formula & space group & system & theory & remark & result & observed \\
\hline
TiHfYKO₆ & F4̄3m & - & DFT (PBEsol) & - & volume 12.4 Å³ per atom & - \\
Cu₂SiSe₂Te & Imm2 & - & PET-OMat-S (machine-learned potential) & - & bulk modulus 59 GPa & - \\
C₅FeO₅ & C2/c & - & r²SCAN+rVV10 & - & lattice constant a 11.45 Å; lattice constant b 6.611 Å; lattice constant c 9.019 Å; density 2.008 g/cm³; mean distance to the nearest neighbour 1.201 Å; β of the conventional cell 108.4 ° & a = 11.71, b = 6.8, c = 9.28 Å (X-ray diffraction, on the paper's own axes) \\
LiPt₅ & P4/mmm & - & r2SCAN meta-GGA & - & bulk modulus 137 GPa & - \\
CuAuPtSc & Pmmm & +1.5% biaxial strain in the (001) plane & SevenNet-0 (machine-learned potential) & - & volume 16.4 Å³ per atom & - \\
ruthenium (Ru) & - & -1.6% biaxial strain in the (0001) plane & r2SCAN meta-GGA & - & lowest optical phonon at the zone centre (negative if imaginary) 197.7 cm⁻¹ & - \\
SiSeS & Pm & - & HSE06+D3 & - & calculated band gap 3.42 eV & - \\
cesium manganese bromide (CsMnBr₃) & P6₃/mmc & +1% biaxial strain in the (0001) plane & HISS & not the ground state & net magnetic moment 1.00 μB per atom & - \\